crystal; space group; method; remark; result; expt.
Bi2GeMg; P-4m2; r2SCAN+rVV10; -; "density 7.57 g/cm³; energy above competing phases 224 meV/atom; cohesive energy 2.65 eV/atom; states at Fermi level 0.41 per eV per atom"; -
Ba2Be3Cs3F13; P63/m; DFT (r2SCAN); -; energy of formation -3.61 eV per atom; -
B4CoFe3Y4; P-42m; DFT-PBEsol; -; bulk modulus 66 GPa; -
tetragonal BaO2; I4/mmm; DFT (r2SCAN); -; energy of formation -2.09 eV per atom; formation enthalpy = -634.3 kJ/mol (single crystal, 298 K)
O3SrV; P63/mmc; DFT (r2SCAN); -; "shear modulus 89 GPa; Young's modulus 228 GPa"; O3SrV (Pm-3m): shear modulus = 90 GPa, Young's modulus = 224 GPa
Cu3FeO9Rh4; P-6m2; r2SCAN+U; the magnetic order is undecided; net moment 0.10 μB per atom; -
ordered Ba0.25Sr1.75TiTcO6; P4/mmm; DFT (r2SCAN); -; bulk modulus 190 GPa; -
Al6MnNi4; Immm; DFT-PBEsol; -; "shear modulus 86 GPa; Young's modulus 217 GPa"; -